Simulation summary

[r2SCAN+rVV10] CuFeI4 in I-4: mass per unit volume = 5.00 g/cm^3, E_coh = 2.77 eV atom⁻¹
[r2SCAN+rVV10] monoclinic PdICl in Pc: mass per unit volume = 5.54 g/cm^3
[r²SCAN] CoFeN in P4mm (remark: the magnetic order is undecided): maximum magnetic moment on an individual atom = 2.83 μB, J_s = 0.00 T, Fermi-level spin polarization magnitude = 0.0 %, energy change from FM to the most stable non-FM ordering = -4 meV per magnetic atom
[r2SCAN+rVV10] orthorhombic KSiF5·H2O in Cmme: computed E_g = 7.72 eV
[r²SCAN] Ti3InN in Cmcm: ΔE_f = -1.00 eV atom⁻¹
[r2SCAN+rVV10] BaRh2Sb2 in I4/mmm: ΔE_f = -0.77 eV atom⁻¹
[r²SCAN] hexagonal Ba2Ga3Si in P6/mmm: mass per unit volume = 5.10 g/cm^3, E_coh = 3.46 eV atom⁻¹, N(E_F) = 0.46 per eV per atom
[GGA-PBE] CoRhAs in Pnma: mass per unit volume = 9.96 g/cm^3, energy relative to competing phases = 30 meV atom⁻¹, E_coh = 4.86 eV atom⁻¹, N(E_F) = 0.88 per eV per atom
[r²SCAN] Pb2MgTeO6 in R-3: volume = 12.8 Å^3/atom; vs lab value: Pb2MgTeO6 (Fm-3m): volume = 12.72 Å³/atom (diffraction)
[r²SCAN] hexagonal ScCo3B2 in P6/mmm: modulus of rigidity = 144 GPa, Young's modulus (Y) = 358 GPa
[r²SCAN] hexagonal NaSrAs in P-62m: modulus of rigidity = 29 GPa, Young's modulus (Y) = 69 GPa
[r2SCAN+U] CoMoO(PO4) in Pnma: computed E_g = 2.62 eV